Formula, Space group, Case, Theory, Result, experimental value
RbKS3, Cmc21, -, GGA-PBEsol, length of lattice vector a 7.365 angstrom; b 10.01 angstrom; lattice parameter c 7.477 angstrom; density ρ 2.661 g cm⁻³; average nearest-neighbor distance 2.531 angstrom; d_min(K–first shell) 3.106 angstrom, -
Pb₃S₂Te, No. 139, -, LDA, length of lattice vector a 4.282 angstrom; lattice parameter c 18.02 angstrom; density ρ 8.177 g cm⁻³; average nearest-neighbor distance 2.916 angstrom; d_min(Pb–first shell) 2.869 angstrom; longest Pb bond length in the first coordination shell 3.149 angstrom, -
TaWC2, Pmm2, -, r²SCAN, length of lattice vector a 2.857 angstrom; b 2.979 angstrom; lattice parameter c 5.159 angstrom; density ρ 14.71 g cm⁻³; average nearest-neighbor distance 2.216 angstrom, -
ordered Sn₀.₅Ge₀.₅Se₀.₇₅Te₀.₂₅, No. 6, "(001) biaxial strain, ε = +0.75%", rev-vdW-DF2, length of lattice vector a 4.667 angstrom; b 4.117 angstrom; lattice parameter c 11.36 angstrom; density ρ 5.682 g cm⁻³; average nearest-neighbor distance 2.689 angstrom; d_min(Ge–first shell) 2.587 angstrom, -
anhydrite (CaSO4), Cmcm, +0.5% biaxial strain in the (100) plane, GGA-PBEsol, length of lattice vector a 6.980 angstrom; b 6.214 angstrom; lattice parameter c 7.038 angstrom; density ρ 2.962 g cm⁻³; average nearest-neighbor distance 1.630 angstrom; d_min(Ca–first shell) 2.354 angstrom, "CaSO4 (Cmcm): a = 6.993, b = 6.241, c = 7.001 Å (diffraction, on the paper's own axes); unstrained CaSO4 (anhydrite, Cmcm): density = 2.98 g/cm³ (from specific gravity)"
ordered In₁.₅Al₀.₅O₃, No. 155, -, GGA-PBEsol, length of lattice vector a 5.337 angstrom; lattice parameter c 28.31 angstrom; density ρ 6.667 g cm⁻³; average nearest-neighbor distance 2.013 angstrom, -
YSc4InN6, Amm2, -1.2% biaxial strain in the (001) plane, r²SCAN, length of lattice vector a 4.560 angstrom; b 11.19 angstrom; lattice parameter c 6.661 angstrom; density ρ 4.569 g cm⁻³; average nearest-neighbor distance 2.156 angstrom; d_min(In–first shell) 2.222 angstrom, -
LiCr2InF8, I422, +2.4% biaxial strain in the (001) plane, GGA-PBE, length of lattice vector a 5.421 angstrom; lattice parameter c 10.31 angstrom; density ρ 4.141 g cm⁻³; average nearest-neighbor distance 2.042 angstrom; d_min(In–first shell) 2.252 angstrom; longest In bond length in the first coordination shell 2.252 angstrom, -